Within r2SCAN, tetragonal tin monophosphide is found to have a λ of 0.37, a percentage of the electron-phonon coupling constant λ from the three lowest branches of 42 %, a critical temperature for superconductivity of 0.16 K, an anisotropic superconducting transition temperature of 0.24 K, a Tc (McMillan) of 0.20 K and a superconducting transition temperature from the Allen–Dynes formula of 0.20 K. In the lab, SnP (Fm-3m) shows a superconducting temperature of 2.8 K.
tetragonal Ge1 La1 Pt1 [I4_1md, tetragonal] was studied in r2SCAN, where its λ equals 0.95, its percentage of the electron-phonon coupling constant λ from the three lowest branches equals 34 %, its critical temperature for superconductivity equals 5.8 K, its anisotropic superconducting transition temperature equals 6.5 K, its Tc (McMillan) equals 6.0 K and its superconducting transition temperature from the Allen–Dynes formula equals 6.3 K. When it is measured, the electron–phonon coupling constant is 0.67 (tetragonal LaPtSi-type, ordered ternary variant of alpha-ThSi2, by McMillan's formula, specific heat and Tc) and the superconducting temperature is 3.53 K (tI12 (LaPtSi type)).
hexagonal In1 N2 Zr3 [P6_3/mmc, hexagonal] was studied in r2SCAN, where its λ equals 0.69, its percentage of the electron-phonon coupling constant λ from the three lowest branches equals 5 %, its critical temperature for superconductivity equals 6.4 K, its anisotropic superconducting transition temperature equals 7.3 K, its Tc (McMillan) equals 7.2 K and its superconducting transition temperature from the Allen–Dynes formula equals 7.4 K.
cubic Al16 Rh7 Sc6 [Fm-3m, cubic] was studied in r2SCAN, where its λ equals 0.39, its percentage of the electron-phonon coupling constant λ from the three lowest branches equals 21 %, its critical temperature for superconductivity equals 0.24 K, its anisotropic superconducting transition temperature equals 0.33 K, its Tc (McMillan) equals 0.28 K and its superconducting transition temperature from the Allen–Dynes formula equals 0.29 K.